Relaxed structures from a DFT study of Ag on As's site in As2Se3 (P21/c)

They can include metastable forms and reference structures, such as a clean host or a free molecule. Learned potentials proposed many of the starting structures, and made any amorphous part.

A periodic cell (AgAs23Se36, charge -2), relaxed in HSE06:
60
Lattice="0 9.9959 0 0.1042 0 12.0943 12.9675 0 0.0064" pbc="T T T"
As 12.271 6.73 0.126
As 3.721 6.711 0.184
As 8.108 6.815 0.159
Se 0.029 8.795 1.211
Se 4.338 8.773 1.202
Se 8.701 8.886 1.174
Se 6.235 2.003 1.429
Se 2.127 2.013 1.489
Se 10.607 2.028 1.517
Se 2.176 5.906 1.854
Se 6.586 5.986 1.859
Se 10.75 6.015 1.863
As 1.542 8.007 2.865
As 5.935 8.067 2.853
As 10.267 8.14 2.855
As 0.713 3.002 3.135
As 4.797 2.975 3.161
As 9.173 3.002 3.186
Se 0.067 0.922 4.109
Se 4.298 0.899 4.233
Se 8.521 0.917 4.189
Se 0.193 6.993 4.611
Se 4.601 7.028 4.591
Se 8.885 7.111 4.581
Se 10.733 3.746 4.833
Se 2.285 3.806 4.789
Se 6.377 3.806 4.803
As 11.537 1.748 5.888
As 2.723 1.779 5.922
As 7.008 1.783 5.861
As 1.58 8.165 6.222
As 5.959 8.206 6.229
As 10.286 8.246 6.213
Se 12.913 2.938 7.333
Se 2.223 6.127 7.282
Se 6.66 6.176 7.259
Se 10.868 6.187 7.258
Se 8.474 2.939 7.425
Se 4.12 2.91 7.542
Se 0.091 9.038 7.913
Se 4.413 8.986 7.918
Se 8.745 9.079 7.898
As 3.816 6.879 8.913
As 8.203 6.981 8.931
As 12.407 6.959 8.942
As 7.244 1.96 9.237
Ag 11.422 2.088 9.25
As 2.651 1.925 9.259
Se 2.171 4.038 10.241
Se 6.564 4.008 10.266
Se 9.148 1.4 10.614
Se 2.461 7.897 10.644
Se 6.79 7.965 10.638
Se 11.097 8.079 10.643
Se 11.07 4.45 10.714
Se 0.21 1.033 10.93
Se 4.308 1.164 10.86
As 0.656 3.05 11.941
As 4.962 3.182 11.91
As 9.448 3.372 11.997

A periodic cell (AgAs23Se36, charge -1, atomic moments summing to 0.7 μB), relaxed in HSE06:
60
Lattice="0 9.9959 0 0.1042 0 12.0943 12.9675 0 0.0064" pbc="T T T"
As 12.266 6.754 0.115
As 3.709 6.737 0.16
As 8.095 6.821 0.156
Se 4.354 8.781 1.192
Se 12.975 8.812 1.187
Se 8.687 8.887 1.18
Se 1.984 1.995 1.438
Se 6.281 2.023 1.452
Se 10.65 2.059 1.538
Se 2.153 5.939 1.829
Se 6.564 5.973 1.842
Se 10.763 6.004 1.856
As 1.565 8.047 2.83
As 5.934 8.053 2.848
As 10.257 8.125 2.846
As 0.626 2.987 3.147
As 4.862 2.989 3.185
As 9.242 3.022 3.235
Se 0.045 0.889 4.136
Se 4.346 0.895 4.223
Se 8.574 0.931 4.208
Se 0.21 7.017 4.569
Se 4.584 7.025 4.582
Se 8.894 7.078 4.572
Se 2.213 3.765 4.8
Se 6.42 3.803 4.836
Se 10.781 3.74 4.922
As 2.781 1.743 5.899
As 11.522 1.685 5.906
As 7.071 1.775 5.895
As 1.607 8.184 6.184
As 5.961 8.208 6.202
As 10.287 8.227 6.196
Se 2.237 6.145 7.242
Se 6.648 6.186 7.256
Se 10.884 6.187 7.264
Se 12.905 2.82 7.435
Se 4.158 2.918 7.521
Se 8.506 2.971 7.477
Se 0.104 9.028 7.881
Se 4.421 9.002 7.892
Se 8.756 9.079 7.883
As 3.812 6.905 8.891
As 8.195 6.989 8.924
As 12.428 6.965 8.933
Ag 11.227 2.071 9.19
As 2.748 1.936 9.252
As 7.241 1.976 9.268
Se 2.193 4.039 10.237
Se 6.59 4.035 10.289
Se 2.455 7.922 10.619
Se 6.79 7.983 10.632
Se 11.091 8.077 10.617
Se 9.11 1.379 10.703
Se 11.013 4.443 10.659
Se 13.038 1.137 10.868
Se 4.361 1.174 10.883
As 0.603 3.173 11.898
As 5 3.199 11.936
As 9.45 3.392 12.033

A periodic cell (AgAs23Se36, charge +2), relaxed in DD-RSH-CAM with forces of up to 0.11 eV/Å left:
60
Lattice="0 9.9959 0 0.1042 0 12.0943 12.9675 0 0.0064" pbc="T T T"
As 12.538 6.735 0.246
As 3.814 6.806 0.181
As 8.117 6.759 0.199
Se 0.135 8.833 1.15
Se 4.452 8.835 1.213
Se 8.815 8.771 1.224
Se 1.641 2.019 1.297
Se 6.26 2.138 1.508
Se 10.537 2.098 1.466
Se 10.982 5.936 1.894
Se 2.282 6.01 1.884
Se 6.584 5.99 1.89
As 1.691 8.106 2.848
As 10.379 8.023 2.873
As 6.013 8.085 2.872
As 0.146 2.891 2.968
As 9.119 3.028 3.252
As 4.964 3.135 3.261
Se 12.665 0.818 3.998
Se 4.336 1.008 4.143
Se 8.661 0.924 4.275
Se 0.356 7.071 4.586
Se 4.648 7.101 4.605
Se 9.014 7.057 4.615
Se 10.719 3.832 4.823
Se 6.532 3.808 4.926
Se 1.761 3.577 4.97
As 11.512 1.826 5.823
As 2.842 1.565 5.898
As 7.126 1.745 5.945
As 1.718 8.24 6.217
As 10.426 8.184 6.216
As 6.014 8.267 6.226
Se 0.33 3.2 6.798
Se 2.411 6.217 7.224
Se 6.691 6.244 7.258
Se 11.054 6.157 7.25
Se 4.135 2.849 7.489
Se 8.486 2.891 7.589
Se 8.892 9.033 7.905
Se 4.51 9.069 7.932
Se 0.215 9.004 7.963
As 12.648 6.87 8.88
As 3.927 6.981 8.918
As 8.238 6.955 8.926
As 2.786 2.006 9.315
As 7.039 1.974 9.266
Ag 10.667 0.182 9.886
Se 12.32 2.309 10.172
Se 6.46 4.076 10.231
Se 10.802 4.04 10.317
Se 2.349 4.155 10.276
Se 11.187 7.694 10.633
Se 2.543 7.959 10.64
Se 6.901 7.967 10.655
Se 4.321 1.249 10.977
Se 8.521 1.267 11.044
As 0.673 3.526 11.849
As 4.983 3.301 11.974
As 9.246 3.321 12.009

A periodic cell (AgAs23Se36, charge +1, atomic moments summing to 0.5 μB), relaxed in DD-RSH-CAM with forces of up to 0.18 eV/Å left:
60
Lattice="0 9.9959 0 0.1042 0 12.0943 12.9675 0 0.0064" pbc="T T T"
As 0.67 3.394 0.041
As 8.141 6.749 0.168
As 3.804 6.833 0.164
As 12.602 6.792 0.2
Se 0.14 8.907 1.13
Se 8.823 8.774 1.187
Se 4.502 8.856 1.186
Se 6.218 2.102 1.535
Se 10.569 2.062 1.495
Se 1.955 2.101 1.568
Se 6.603 5.976 1.852
Se 11.071 5.984 1.863
Se 2.274 6.105 1.879
As 10.411 8.059 2.826
As 1.699 8.213 2.825
As 6.027 8.065 2.85
As 9.169 3.029 3.23
As 0.481 3.007 3.257
As 4.875 3.107 3.266
Se 8.591 0.945 4.231
Se 12.838 0.902 4.213
Se 4.265 1.017 4.245
Se 9.071 7.009 4.539
Se 0.381 7.129 4.55
Se 4.627 7.069 4.55
Se 6.476 3.809 4.897
Se 10.715 3.766 4.9
Se 1.959 3.76 4.98
As 2.736 1.736 5.95
As 11.347 1.717 5.916
As 7.078 1.77 5.927
As 10.442 8.145 6.155
As 6 8.216 6.182
As 1.745 8.255 6.202
Se 11.069 6.136 7.226
Se 2.406 6.213 7.211
Se 6.659 6.189 7.229
Se 12.85 2.937 7.426
Se 4.078 2.921 7.589
Se 8.439 2.929 7.571
Se 8.81 8.975 7.762
Se 0.211 9.008 7.915
Se 4.535 9.053 7.899
As 8.227 6.918 8.872
As 12.652 6.886 8.862
As 3.93 6.973 8.898
As 7.014 2.002 9.271
As 2.756 2.002 9.377
Ag 10.45 0.163 9.485
Se 12.149 2.153 9.522
Se 10.874 4.013 10.254
Se 6.471 4.092 10.272
Se 2.238 4.104 10.406
Se 11.214 7.762 10.601
Se 6.914 7.944 10.617
Se 2.565 7.999 10.611
Se 4.337 1.24 10.991
Se 8.504 1.222 11.014
As 9.359 3.232 11.946
As 4.975 3.289 11.995

A periodic cell (AgAs23Se36), relaxed in DD-RSH-CAM:
60
Lattice="0 9.9959 0 0.1042 0 12.0943 12.9675 0 0.0064" pbc="T T T"
As 0.868 3.621 0.069
As 12.476 6.785 0.147
As 3.839 6.831 0.154
As 8.156 6.753 0.178
Se 0.096 8.862 1.123
Se 8.814 8.791 1.183
Se 4.526 8.855 1.175
Se 2.078 2.088 1.445
Se 6.214 2.072 1.522
Se 10.424 2.037 1.581
Se 6.618 5.973 1.863
Se 10.99 5.982 1.865
Se 2.33 6.086 1.87
As 6.046 8.068 2.849
As 1.667 8.187 2.807
As 10.367 8.053 2.854
As 0.621 3.022 3.15
As 4.786 3.067 3.221
As 9.052 3.048 3.281
Se 0.057 0.896 3.985
Se 8.371 0.943 4.181
Se 4.21 0.974 4.208
Se 0.363 7.112 4.539
Se 9.023 6.996 4.561
Se 4.655 7.095 4.567
Se 10.731 3.656 4.848
Se 2.081 3.812 4.867
Se 6.307 3.813 4.91
As 11.402 1.543 5.704
As 6.914 1.748 5.892
As 2.642 1.76 5.894
As 10.425 8.088 6.198
As 6.036 8.231 6.2
As 1.684 8.256 6.223
Se 11.053 6.054 7.241
Se 2.382 6.214 7.21
Se 6.686 6.198 7.236
Se 12.618 2.378 7.481
Se 4.04 2.901 7.537
Se 8.349 2.901 7.502
Se 8.883 8.966 7.85
Se 0.14 8.968 7.933
Se 4.538 9.046 7.899
Ag 10.53 1.409 8.737
As 12.594 6.845 8.893
As 8.256 6.904 8.897
As 3.923 6.963 8.88
As 2.713 2.034 9.338
As 7.015 1.951 9.268
Se 6.486 4.04 10.25
Se 2.368 4.19 10.294
Se 11.078 3.869 10.603
Se 6.915 7.916 10.621
Se 11.206 7.875 10.59
Se 2.572 7.976 10.607
Se 8.721 1.21 10.825
Se 4.321 1.241 10.934
Se 12.531 2.098 11.009
As 9.258 3.203 12.049
As 4.984 3.259 11.979

A periodic cell (AgAs23Se36, charge -2), relaxed in DD-RSH-CAM:
60
Lattice="0 9.9959 0 0.1042 0 12.0943 12.9675 0 0.0064" pbc="T T T"
As 12.257 6.732 0.142
As 3.715 6.718 0.203
As 8.099 6.825 0.181
Se 0.033 8.789 1.215
Se 4.343 8.769 1.208
Se 8.704 8.887 1.184
Se 6.227 2.014 1.423
Se 2.133 2.034 1.48
Se 10.583 2.041 1.508
Se 2.173 5.924 1.862
Se 6.584 5.998 1.871
Se 10.745 6.036 1.879
As 1.537 8.015 2.867
As 5.93 8.072 2.853
As 10.263 8.151 2.86
As 0.738 3.022 3.126
As 4.816 2.989 3.161
As 9.186 3.009 3.187
Se 0.082 0.955 4.09
Se 4.302 0.923 4.221
Se 8.529 0.938 4.19
Se 0.204 7 4.612
Se 4.611 7.043 4.593
Se 8.898 7.117 4.581
Se 10.744 3.743 4.82
Se 2.293 3.808 4.784
Se 6.385 3.798 4.809
As 11.552 1.75 5.857
As 2.732 1.788 5.909
As 7.024 1.786 5.858
As 1.58 8.158 6.228
As 5.954 8.203 6.238
As 10.276 8.238 6.223
Se 12.9 2.924 7.313
Se 2.219 6.129 7.284
Se 6.654 6.183 7.263
Se 10.868 6.192 7.263
Se 8.463 2.933 7.435
Se 4.113 2.899 7.539
Se 0.088 9.004 7.913
Se 4.412 8.958 7.923
Se 8.747 9.054 7.907
As 3.801 6.867 8.914
As 12.395 6.946 8.945
As 8.191 6.969 8.932
As 7.246 1.953 9.245
Ag 11.381 2.072 9.22
As 2.669 1.918 9.261
Se 2.176 4.017 10.231
Se 6.556 3.993 10.255
Se 9.113 1.393 10.648
Se 6.804 7.955 10.643
Se 11.112 8.069 10.647
Se 11.052 4.428 10.703
Se 2.477 7.886 10.651
Se 0.202 1.046 10.923
Se 4.317 1.163 10.858
As 0.669 3.039 11.928
As 4.968 3.176 11.896
As 9.439 3.38 11.99

A periodic cell (AgAs23Se36, charge -1, atomic moments summing to 0.7 μB), relaxed in DD-RSH-CAM:
60
Lattice="0 9.9959 0 0.1042 0 12.0943 12.9675 0 0.0064" pbc="T T T"
As 12.255 6.755 0.12
As 3.71 6.744 0.172
As 8.089 6.829 0.168
Se 4.348 8.783 1.194
Se 12.954 8.81 1.191
Se 8.688 8.882 1.189
Se 1.999 2.018 1.442
Se 6.261 2.039 1.449
Se 10.621 2.066 1.532
Se 2.16 5.961 1.835
Se 6.567 5.996 1.851
Se 10.758 6.034 1.861
As 1.547 8.054 2.822
As 5.923 8.063 2.843
As 10.245 8.134 2.856
As 0.638 2.992 3.144
As 4.874 3.005 3.185
As 9.253 3.025 3.241
Se 0.04 0.904 4.109
Se 4.329 0.926 4.207
Se 8.573 0.947 4.206
Se 0.223 7.03 4.57
Se 4.596 7.04 4.582
Se 8.896 7.087 4.577
Se 2.203 3.759 4.803
Se 6.42 3.804 4.836
Se 10.803 3.723 4.909
As 2.769 1.74 5.888
As 11.543 1.68 5.885
As 7.072 1.783 5.881
As 1.596 8.175 6.204
As 5.952 8.202 6.217
As 10.276 8.22 6.208
Se 2.232 6.146 7.251
Se 6.643 6.19 7.259
Se 10.876 6.188 7.264
Se 12.927 2.799 7.403
Se 4.141 2.899 7.512
Se 8.489 2.952 7.475
Se 0.101 9.008 7.896
Se 4.417 8.98 7.902
Se 8.753 9.056 7.891
As 3.804 6.894 8.89
As 8.183 6.978 8.923
As 12.409 6.957 8.931
As 2.757 1.922 9.249
Ag 11.272 2.075 9.198
As 7.251 1.966 9.272
Se 2.198 4.02 10.214
Se 6.577 4.013 10.274
Se 2.47 7.909 10.622
Se 6.798 7.965 10.633
Se 11.107 8.082 10.62
Se 9.1 1.383 10.705
Se 11.006 4.429 10.669
Se 0.11 1.135 10.894
Se 4.363 1.185 10.877
As 0.646 3.168 11.894
As 5.002 3.201 11.922
As 9.443 3.391 12.023
